First-principles data

1. GaAl3O6 (R3, no. 146): DFT (LDA) hole effective mass (harmonic mean over directions) 1.778 mₑ
2. WMoSe4 (P-6m2), +2.4% biaxial strain in the (0001) plane: r2SCANh computed E_g (direct) 1.684 eV; vs expt.: unstrained WMoSe4 (alloy, P63/mmc): smallest direct gap = 1.56 eV (optical absorption at room temperature)
3. SrCuOS (Pmmm): DFT-PBE a 3.897 angstrom, lattice parameter b 4.295 angstrom, lattice parameter c 4.415 angstrom, D_calc 4.476 g/cm^3, mean NN distance 2.351 angstrom
4. La2Ta2O9 (C2/m, no. 12): DFT-PBE (remark: doubtful: it includes the strain energy of another functional's geometry) formation energy per atom -2.80 eV/atom
5. InAl3N4 (P3m1): revPBE+D3(BJ) m_e* 0.27 mₑ
6. WV3S4Te4 (P3m1, no. 156): rVV10 D_calc 6.175 g/cm^3, mean NN distance 2.577 angstrom, a 3.379 angstrom, lattice parameter c 26.52 angstrom, average of the 6 shortest interatomic distances from the V site 2.610 angstrom
7. Sr2ZrTiO6 (Pmm2, no. 25), under 8 GPa pressure: GLLB-SC m_e* 1.22 mₑ
8. Mo4S3Se4Te (Pm, no. 6), -1% axial strain in the [010] direction: GFN1-xTB (tight binding) (remark: doubtful: it relaxed to a cell whose proportions differ from the given one's by over 8%) energy relative to the unstrained structure 0.819 meV/atom, uniaxial stress (tension positive) -1.367 GPa